DFT results

At the DFT (r2SCAN) level, F3Li2MgNbO2 [Imm2, No. 44] (temperature: 300) shows a maximum directional lattice thermal conductivity at 300 K from the Boltzmann transport equation with r2SCAN of 7.88 W m-1 K-1, a directionally averaged lattice thermal conductivity κ_l at 300 K for a monoisotopic composition (Peierls–Boltzmann equation, r2SCAN) of 4.82 W m-1 K-1, a r2SCAN BTE 4ph share of heat-carrying phonon scattering at T = 300 K of 22.6 %, a phonon MFP at 50% of cumulative κ_L at 300 K from the Boltzmann transport equation with r2SCAN of 7.4 nm, an aa component of the lattice thermal conductivity tensor at 300 K (BTE with r2SCAN force constants) of 7.88 W m-1 K-1 and a r2SCAN lattice thermal conductivity κ_L in the b direction at 300 K from the phonon Boltzmann equation of 1.63 W m-1 K-1.
According to DFT (r2SCAN), CMo2NRe2 [P-6m2, No. 187] has a shear modulus G of 203 GPa and a tensile modulus of 516 GPa.
At the DFT (r2SCAN) level, Cu2O4W [I4_1/amd, No. 141] shows a formation energy from the elements of -1.44 eV per atom.
At the DFT (r2SCAN) level, As4Mn4Ni3 [P-43m, No. 215] shows a bulk modulus B of 114 GPa.
According to the bands' velocities (r2SCAN, with PBEsol's spin-orbit correction), Ge2Te3 [P-3m1, No. 164] (spin-orbit: if heavy) has an ω_p (r2SCAN + SOC correction, if any) of 4.29 eV.
According to hybrid DFT (HSE06), SiPF7 [Pmn21] has a calculated band-gap energy of 7.67 eV.
According to r2SCAN+U, Co2O4V [P4_1, No. 76] has a largest site-resolved magnetic moment of 2.56 Bohr magnetons, a volume magnetization μ_0M of 0.16 T and an energy gain of the FM state over the most stable alternative spin configuration of -32 meV per magnetic atom. As measured, Co2O4V (spinel, Fd-3m) has a saturation moment per atom of 0.03 μB (4.2 K).
At the r2SCAN+rVV10 level, beryllium chloride (BeCl2) [P4_2/nmc, No. 137] shows a formation energy from the elements of -1.69 eV per atom. Measurements on BeCl2 (phase not stated) find a formation enthalpy of -496 kJ/mol (298 K).
At the DFT (r2SCAN) level, O8W3Zn2 [P6_3mc, No. 186] shows a magnetization M of 0.00 μB/atom.
At the r2SCAN+rVV10 level, KNaAl2Sb8 [Pm] shows a volumetric mass density of 4.78 g/cc, an energy relative to competing phases of 27 meV atom⁻¹ and a cohesive energy of the solid of 2.90 eV per atom.
At the HSE06 with spin-orbit coupling where it matters, over all directions level, CeInNSe2 [R-3m] (carriers: electrons) shows a CBM effective mass of 24.48 m_0.
According to hybrid DFT (HSE06), Br5Ca2Na [Cmcm, No. 63] has a calculated band-gap energy of 5.51 eV.
At the r2SCAN+U level, Cu3O19Ta7 [P2_1/m, No. 11] (temperature: 300) shows a four-phonon contribution to the total scattering rate of heat-carrying phonons at 300 K (BTE, r2SCAN+U) of 17.5 % and a phonon mean free path at 50% cumulative lattice thermal conductivity at 300 K (BTE, r2SCAN+U) of 2.9 nm.
According to r2SCAN+rVV10, the (100) face of alpha-tin selenide [Pnma, No. 62] has a VBM depth below vacuum of 4.91 eV. Experiment gives it an ionisation energy of 4.92 eV (orthorhombic (GeS-type, Pnma), (100) face, XPS secondary cut-off).
According to r2SCAN+rVV10, Sb2Sn [P4/nmm, No. 129] has a volume of 28.6 Å³/atom.
According to hybrid DFT (HSE06), sulfur tetrafluoride (SF4) [Fdd2, No. 43] has a calculated band-gap energy of 6.40 eV.
According to DFT (r2SCAN), Ta3ReC2 [P4mm] has a volumetric mass density of 15.96 g/cc, an energy relative to competing phases of 91 meV atom⁻¹, a cohesive energy of the solid of 8.32 eV per atom and a DOS at E_F of 0.54 per eV per atom.
According to r2SCAN+rVV10, Ca4SSb2 [I-42d, No. 122] has a volume of 27.9 Å³/atom.
According to DFT (r2SCAN), LuMgS4Y [Imma, No. 74] has a shear modulus G of 28 GPa and a tensile modulus of 73 GPa.
At the DFT (r2SCAN) level, lanthanum beryllate (La2Be2O5) [C2/c, No. 15] shows a static dielectric constant of 36.8. Experiment gives it a static permittivity of 25.
At the r2SCAN+U level, MoNbO4 [P2_12_12, No. 18] shows a volumetric mass density of 5.92 g/cc and an energy relative to competing phases of 43 meV atom⁻¹.
At the hybrid DFT (HSE06) level, LiGaGe2P4 [I-42m] shows a calculated band-gap energy of 1.15 eV.
At the the bands' velocities (r2SCAN, with PBEsol's spin-orbit correction) level, In4Se3Te2 [P-3m1, No. 164] (spin-orbit: if heavy) shows an ω_p (r2SCAN + SOC correction, if any) of 3.59 eV.
At the hybrid DFT (HSE06) level, Al6O12Te [R-3, No. 148] shows a formation energy from the elements of -2.66 eV per atom.
According to DFT (r2SCAN), O4VW [C2/m, No. 12] has a volume of 10.6 Å³/atom.
At the DFT (r2SCAN) level, the (10-11) face of KO2Ta [P6_3/mmc, No. 194] shows a surface formation energy of 1.06 J m-2.
At the r2SCAN+rVV10 level, Mg4Se3Te [R3m, No. 160] shows a formation energy from the elements of -1.32 eV per atom.
According to DFT (r2SCAN), Ti4SbN4 [I4/mmm] has a magnetization M of 0.00 μB/atom.
According to DFT (r2SCAN), the (010) face of AlCoFe2 [Immm, No. 71] has a surface formation energy of 2.32 J m-2.
At the phonons at Γ and the response to a field (r2SCAN) level, Na2MgSn [P63/mmc] (temperature: 600, bands: hse06, carriers: holes, doping: 19) shows a static dielectric constant ε_s (AMSET input) of 20.2 and an effective polar optical phonon energy of 21 meV.
According to DFT (r2SCAN), the (001) face of monoclinic aluminum niobate [C2/m, No. 12] has a surface formation energy of 0.89 J m-2.
At the DFT (r2SCAN) level, BiO3Rb [Pn-3, No. 201] shows a bulk modulus B of 66 GPa.